Simulation summary

formula & space group & system & functional & remark & theoretical smallest direct gap [eV] & lab value \\
\hline
SnPb3O4 & I4mm & - & rVV10 & - & 1.739 & - \\
PbSnI6 (lead tin iodide) & R3 & - & optB88-vdW & - & 0.671 & - \\
CaCl2 & - & (001) film, about 10 Å thick, with Mg for the outermost Ca & HSE06@PBE & - & 6.420 & - \\
ordered CdSe0.5Te0.5 & P3m1 & - & GGA-PBEsol & doubtful: the gap is so narrow that the bands may be crossed or inverted & 0.093 & - \\
MgCd3HgTe5 (magnesium cadmium mercury telluride) & Imm2 & - & GGA-PBE & - & 0.506 & - \\
NaNO2 & Imm2 & (010) surface, 5.4 Å film & GGA-PBEsol & - & 2.587 & bulk NaNO2 (Imm2): optical gap = 3.22 eV (77 K, optical absorption onset) \\
LaSeBr(010) surface & Pnma & 9.0 Å thin film & HSE06@PBE & - & 3.401 & - \\
Sb2Se3 & Pnma & - & PBE+D3 & - & 0.800 & smallest direct gap = 1.17 eV (orthorhombic, 298 K) \\
ordered Zr0.5Ti0.5O2 & Pc & - & GGA-PBEsol & - & 2.963 & Zr0.5Ti0.5O2 (alloy, Pbcn): band gap = 3.65 eV (diffuse reflectance at room temperature) \\
ordered W0.5Mo0.5O3 & Pm & 2D sheet, 2 ML & PBE0@PBE & - & 3.870 & - \\
Sr2CN2Cl2(100) surface & C2/m & 9.5 Å thin film & HSE06@PBE & - & 4.512 & - \\
In3PAsSb(100) surface & Imm2 & 8.6 Å thin film & r²SCAN & - & 1.016 & - \\
rock-salt CaTe(110) surface & - & 15.6 Å thin film & HSE & - & 2.132 & - \\
Ta2O5 (tantalum oxide) & Cmmm & (010)-oriented surface, 6.5 Å thin film & GGA-PBEsol & - & 2.913 & bulk Ta2O5 (Amm2): band gap = 4.0 eV (powder, diffuse reflectance) \\
GeSiO4 & Pmn21 & - & HSE06@PBE & - & 4.718 & - \\
NaAgCo2O4 (sodium silver cobalt oxide) & C2/m & - & r²SCAN & - & 1.349 & - \\